Simulation summary

Compound	Space group	Case	Method	Average volume per atom [A^3/atom]	observed
ilmenite-type TiSnO3	R-3	-	DFT-LDA	14.5	-
Li2LaAl	Fm-3m	-	r2SCAN meta-GGA	21.4	-
LaMgSiB3	I4/mmm	-	r2SCAN meta-GGA	14.7	-
Cs2PtF6 (cesium hexafluoroplatinate(IV))	P-3m1, trigonal	-	r²SCAN+rVV10	17.9	-
K2Te3 (potassium tritelluride)	Immm, orthorhombic	-	r2SCAN meta-GGA	37.1	K2Te3 (Pnma): volume 38.32 Å³/atom (diffraction)
ScAuSi	P-6m2	-	r²SCAN+rVV10	17.5	volume 17.42 Å³/atom (diffraction)
CsRh2BiAs	P4/nmm	-	r2SCAN meta-GGA	26.7	-
LiInGa	Pnma, orthorhombic	nonmagnetic calculation	r2SCAN meta-GGA	20.3	-
Sr3Ca	Pm-3m	-	DFT (PBEsol)	48.9	-
BaZnSnS4	I-4, tetragonal	-	vdW-DF-cx	26.7	BaZnSnS4 (Fdd2): volume 26.78 Å³/atom (diffraction)
RbSbS2	P-1	-	r2SCAN meta-GGA	30.5	RbSbS2 (P1): volume 29.52 Å³/atom (diffraction)
BaIn	Cmcm	-	r2SCAN meta-GGA	36.5	-